Calculated properties

Au1 K4 Rb1 Sb2 in R3̄m, #166; PBEsol+D4+SOC; computed bandgap energy: 0.85 eV
Ca4 Cd4 Ge3 Si1 in I4mm, #107; r2SCAN+D3(BJ)-ATM; energy relative to the composition-weighted average of CaCdGe and CaCdSi in their P4/nmm forms: 0.075 meV/atom
Ti3Nb2AlRu6 in C2/m; GAM; formation energy from the elements: -0.60 eV atom⁻¹
Ni1 Rh1 Sc2 in P4/mmm, #123; GGA-PBEsol; volume per atom: 15.7 Å³/atom
Bi1 Li2 Rb4 Sb1 in Amm2, #38, uniaxially strained by +1.5% along [001]; r²SCAN; computed bandgap energy: 0.94 eV
SnS2 in R-3m; DFT-LDA; volume per atom: 21.5 Å³/atom
B1 Ga5 P6 in Pmm2, #25, at the lattice parameters of Ga₅BAs₆; r2SCAN+D3(BJ)-ATM; computed Eg (direct): 1.362 eV
Mo2 Pb3 Sn1 in Fmm2, #42; r²SCAN; average distance between Pb and its 15 nearest neighbours: 3.367 Å
molybdenum mononitride in P6₃/mmc, #194; GGA-PBEsol; D(E) averaged from about 0.2 eV below to about 0.2 eV above EF: 0.380 states/eV per atom
Ag2 Ga1 In1 S4 in I4̄, #82; r²SCAN; polycrystalline shear modulus in the Voigt-Reuss-Hill approximation: 17.03 GPa; Hill Young's modulus EH: 46.89 GPa; elastic modulus C11: 79.29 GPa; elastic modulus C12: 57.07 GPa; elastic modulus C13: 56.47 GPa
Fe1 Pd1 Re1 in P3m1, #156; HSE (remark: not the ground state; doubtful); volume per atom: 13.2 Å³/atom
Li6 N1 P1 in P3̄m1, #164, m/n superlattice, m = 2, n = 2; PBEsol+D3(BJ); formation energy from the elements: -0.54 eV atom⁻¹
Cd1 S2 Zn1 in P4̄m2, #115, uniaxial strain ∥ [001]: +1.6%, transverse dimensions constant; GGA-PBEsol; lowest Γ-point phonon frequency excluding acoustic modes (imaginary reported as negative): 68.65 cm⁻¹
Au1 Cl1 Li2 in Fm3̄m, #225; HSEsol; lowest Γ-point phonon frequency excluding acoustic modes (imaginary reported as negative): -51.35 cm⁻¹
Cd3 S3 Se1 Zn1 in Pm, #6; GGA-PBEsol; electron band mass: 0.11 m_e
Hf2Si in I4/mcm, +1% uniaxial strain along [110]; TM; volume per atom: 18.3 Å³/atom
Mn1 Pd8 in I4/mmm, #139; GGA-PBEsol; speed of sound (shear waves, polycrystal): 2.346 km/s; ΘD (elastic): 322.6 K
As1 O4 V1 in I4₁/amd, #141; r²SCAN; calculated density: 4.410 g cm⁻³; mean NN distance: 1.778 Å; lattice parameter a: 6.750 Å; c: 6.277 Å; mean distance d_avg of the 8 nearest atoms from the As site: 2.274 Å
TiCuZnAl in Pmmm; PET-OMat-S (machine-learned potential) (remark: without LO-TO splitting); highest phonon wavenumber at q = 0 (without LO–TO splitting): 346 cm⁻¹
beta-tin germanium in I4₁/amd, #141; DFT-LDA; volume per atom: 18.0 Å³/atom [measured: Ge (Fd-3m): volume 22.64 Å³/atom (298 K, diffraction)]
In1 Zn1 in I4₁/amd, #141; vdW-DF-cx; D(E) averaged from about 0.2 eV below to about 0.2 eV above EF: 0.339 states/eV per atom; mean magnitude of the group velocity on the Fermi surface: 15.78 10⁵ m/s
C1 Cu1 N1 O1 in P6₃mc, #186; WC; electron band mass: 0.72 m_e
Ba1 H6 Ir1 Li1 in F4̄3m, #216; HSE; computed Eg (direct): 4.496 eV
Pt1 S4 Se2 Ta2 in C2/m, #12; r2SCAN+D3(BJ); mean distance d_avg of the 7 nearest atoms from the Ta site: 2.536 Å